Calculated properties

* MnFe2Pt2Ni7 (Pmmm): MACE-MPA-0 (machine-learned potential) volume 12.2 Å³/atom
* Pb2AsTaO6 (Pmm2, no. 25): rev-vdW-DF2 volume 14.6 Å³/atom
* ordered Sc0.5In0.5N (P4/mmm, no. 123), uniaxially strained by +2% along [001]: PBE+D3(BJ)-ATM volume 12.2 Å³/atom
* Os2LuSi2 (I4/mmm, no. 139), +3% equibiaxial strain in (100): PET-OMat-S (machine-learned potential) volume 17.1 Å³/atom
* Sn2CoNa4 (C2/m, no. 12): DFT-PBE volume 26.2 Å³/atom
* AgTmGe (P-62m, no. 189), -4.5% equibiaxial strain in (0001): MACE-MPA-0 (machine-learned potential) volume 19.3 Å³/atom
* La2GeSiO7 (Cm, no. 8): DFT (r2SCAN) volume 15.3 Å³/atom
* 6R-calcium digermanide: DFT-PBE volume 24.4 Å³/atom
* AlScBi2O6 (P4/mmm, no. 123): MACE-MPA-0 (machine-learned potential) volume 12.4 Å³/atom
* ordered Sn0.5Ge0.5 (I-4m2, no. 119): DFT (r2SCAN) volume 23.1 Å³/atom
* YFe3GaBi (P-6m2), +1.5% uniaxial strain along [1-100]: SevenNet-0 (machine-learned potential) volume 17.9 Å³/atom
* zinc sulphide (R3m, no. 160), at a pressure of 12 GPa: PET-MAD-S 1.6 (machine-learned potential) volume 17.3 Å³/atom [observed: ZnS (15-layer polytype, R3m) at ambient pressure: volume 19.85 Å³/atom (diffraction)]
* Mg5PbSe6 (P3m1, no. 156): DFT-PBE volume 28.8 Å³/atom
* ordered LiBr0.75Cl0.25 (Pm-3m, no. 221): DFT (r2SCAN) volume 19.4 Å³/atom
* ordered Sn0.25Ge0.375Si0.375 (P3m1, no. 156): MACE-MPA-0 (machine-learned potential) volume 24.9 Å³/atom
* Sn4CuAg3 (P-3m1, no. 164): DFT-PBE volume 22.7 Å³/atom